Computed values

HISS gives Ir4YBiO12 (C2/m, no. 12) (remark: doubtful: this method may have relaxed the cell to another structure than the given one) a calculated band gap of 0.26 eV. PBEsol predicts that the (101) surface of La4PdZn (P4/mcc) (7.0 Å film) has a density of states within about 0.2 eV of the Fermi level of 1.376 states/eV per atom. HSE06 gives the (11-20) surface of Cs2SiH6 (P-3m1) (8.6 Å film) a calculated band gap of 2.63 eV. MGGAC predicts that the Be_Si defect in Hf3Si2 (P4/mbm, no. 127) (1 in 12) has a density of states within about 0.4 eV of the Fermi level of 0.623 states/eV per atom. r2SCAN+D3(BJ) gives the Br_Te defect in antimony telluroiodide (SbTeI) (C2/m, no. 12) (1 in 12) (remark: doubtful) a substitution energy of 0.04 eV. HSE06 predicts that Pb10Mg2Te5Se6S (I4mm, no. 107) has a calculated band gap of 0.55 eV. r²SCAN predicts that the (10-10) surface plane of RuZn2Si (P63/mmc, no. 194) (6.9 Å film) has a work function of 4.19 eV. When BeO (wurtzite, P63mc) is measured, the band gap is 10.6 eV. HSE12 predicts that beryllium oxide (BeO) (Pm-3n, no. 223) has a calculated widest gap near the Fermi level of 7.605 eV and a calculated gap between filled and empty levels of 7.605 eV. BEEF-vdW predicts that the Bi_Hf defect (site 3 of 3) in Hf5TiN6 (P-6m2, no. 187) (1 in 20) has a density of states within about 0.4 eV of the Fermi level of 0.268 states/eV per atom. HSE06 predicts that the (010) surface plane of Zn5S2SeTe2 (Cm, no. 8) (8.1 Å film) has a calculated smallest direct gap of 3.004 eV. PBEsol gives a neutral Zn vacancy (next to 4 Ag and 8 Zn) in Ag2Zn5Al (I4/mmm) (32-atom cell, from the pure elements) a defect formation energy of 0.36 eV. HSE06 predicts that the Ge_Al defect (site 2 of 2) in Sc12InAl3 (P4/mmm, no. 123) (1 in 6) has a density of states within about 0.4 eV of the Fermi level of 1.132 states/eV per atom. M05-2X gives the As_Mg defect in pyrite-type magnesium peroxide (1 in 16) a net spin moment of the cell of 1 μB. PBEsol gives a (110) film of W2Mo3 (about 9 Å thick, with Co for the outermost Mo) a mean distance to the nearest neighbour of 2.446 Å, a height between the outermost atoms of 6.316 Å and a distance from a replaced site to the nearest atom of the rest of the film of 2.339 Å. optB86b-vdW predicts that the (11-20) surface of CrWCN (P3m1) (8.4 Å film) has a density of states within about 0.2 eV of the Fermi level of 0.399 states/eV per atom. HSE06 predicts that the (010) surface plane of SrN6 (Fddd, no. 70) (11.5 Å film) has a calculated band gap of 4.79 eV.